We ran r2SCAN on VHfSb (#139) and found that its magnetic moment is 0.00 μB/atom.
We ran r2SCAN on Al₆Pt₃Li₂ (#164) and found that its formation energy is -0.92 eV/atom.
When MgPtBi (F-43m) is calculated with r²SCAN+rVV10, the calculated band gap is 0.00 eV.
When Pd₂As (#15) is calculated with PBEsol, the volume is 15.6 Å³/atom. In experiments on Pd2As (Cmc21), the volume is 14.98 Å³/atom (diffraction).
We ran r2SCAN on Al₂CuMn (#123) and found that its density is 5.37 g/cm³, its energy above competing phases is -2 meV/atom, its cohesive energy is 3.86 eV/atom and its states at Fermi level is 0.30 per eV per atom.
When CdYCsSe₃ (#63) is calculated with r2SCAN, the volume is 32.1 Å³/atom. Experimentally, it has a volume of 30.91 Å³/atom (153 K, diffraction).
When alpha-TeO₂ is calculated with G₀W₀@r²SCAN, before the exciton, the calculated band gap by G0W0, before the exciton is 4.59 eV.
When KGa3Sn (I4mm) is calculated with r2SCAN, the magnetic moment is 0.00 μB/atom.